Simulation summary

[rev-vdW-DF2] AlB3As4 (Imm2): D(E) averaged from about 0.4 eV below to about 0.4 eV above EF = 0.163 states/eV per atom
[MACE-MPA-0 (machine-learned potential)] Sr2CaTi2O7 (I4mm), ε_[001] = +1.5%, uniaxial: average volume per atom = 13.0 Å3/atom
[DFT-PBEsol] Ce2YScO6 (P3m1), shear strain of +3% between the [0001] and [1-100] directions: total magnetic moment per atom = 0.20 Bohr magnetons per atom
[MS2] ordered Ge0.5Si2.5N4 (Pm), under biaxial strain of -3% in the (010) plane, other dimensions fixed: orientationally averaged effective hole mass (harmonic average) = 1.010 m0
[rev-vdW-DF2] TaMoTe4 (P-6m2), under biaxial strain of +2.4% in the (0001) plane, other dimensions fixed: average nearest-neighbour interatomic distance = 2.787 Å, d_min(Ta–first shell) = 2.809 Å, longest Ta bond length in the first coordination shell = 2.809 Å
[HSE03] AgNdO2 (I4_1/amd): total magnetic moment per atom = 0.75 Bohr magnetons per atom
[DFT-PBEsol] Ba2GeO4 (Pnma): ΔEf = -2.56 eV atom⁻¹
[DFT-PBE] SnBiSbTe4, sheet, +2% uniaxial strain in its plane, at right angles to a shortest lattice vector: strain energy = 2.037 meV atom⁻¹, in-plane uniaxial stress (+ tensile, − compressive) = 1.370 N/m
[PET-OMAD-S (machine-learned potential)] LaNbO4 (I4_1/a), (001) plane strained biaxially by -0.75%: average volume per atom = 14.2 Å3/atom [observed: unstrained LaNbO4 (C2/c): volume = 13.95 Å³/atom (diffraction)]
[Stillinger-Weber (force field)] Hg6S3SeTe2 (P3m1): G_Hill = 17.03 GPa, E_Hill = 46.13 GPa, elastic stiffness coefficient c11 = 72.66 GPa, elastic stiffness coefficient c12 = 41.82 GPa, elastic stiffness coefficient c13 = 40.41 GPa, elastic stiffness coefficient c33 = 86.23 GPa
[DFT (LDA)] AlB2N3 (Cm), at a pressure of 2 GPa (remark: doubtful): orientationally averaged effective hole mass (harmonic average) = 1.087 m0
[MS2] ZrWC (Ima2) (remark: doubtful: it includes the strain energy of another functional's geometry): ΔEf = 0.11 eV atom⁻¹
[DFT-PBE] Sr2RuSnO6 (I4/m), at 5 GPa: total magnetic moment per atom = 0.20 Bohr magnetons per atom
[DFT-PBE] Hf5Al2C3 (R-3m), -3.6% axial strain along [11-20] at fixed cross-section: average nearest-neighbour interatomic distance = 2.378 Å, d_min(Hf–first shell) = 2.201 Å, longest Hf bond length in the first coordination shell = 2.348 Å
[TPSS] In4GaSbAs4 (I-4m2) (remark: doubtful: it includes the strain energy of another functional's geometry): ΔEf = -0.17 eV atom⁻¹
[PET-OMat-S (machine-learned potential)] Na4Mg2CS2 (P4/mmm) (remark: without LO-TO splitting): top zone-centre optical mode = 370 cm-1